Crystal & Space group & System & Method & Result & experiment \\
\hline
K4P2O6·4H2O & Cc & - & r2SCAN meta-GGA & net magnetic moment 0.00 μB/atom & - \\
Sr4Ru7Sb8 & C2/m & - & r2SCAN meta-GGA & formation energy -0.53 eV/atom & - \\
HgSnF6 & R-3 & - & r2SCAN+rVV10 & formation energy -2.33 eV/atom & - \\
Sr2BeSiF2 & P63/mmc & - & r2SCAN+rVV10 & formation energy -2.27 eV/atom & - \\
Lu2ZrN3 & P6_3/mmc & O in dilute solid solution & r2SCAN meta-GGA & heat of solution of O on N's site -6.63 eV; heat of solution of O on N's site at saturation -0.54 eV; change of volume by one atom of O on N's site -0.9 Å³ & - \\
YCuSi & P63/mmc & - & r2SCAN meta-GGA & volume 18.6 Å³/atom & volume 18.49 Å³/atom (diffraction) \\
Ni8In7SnO24 & R3 & - & r2SCAN meta-GGA & formation energy -1.42 eV/atom & - \\
GaClF2 & P42_12 & - & HSE06+D3 & volume 17.6 Å³/atom & - \\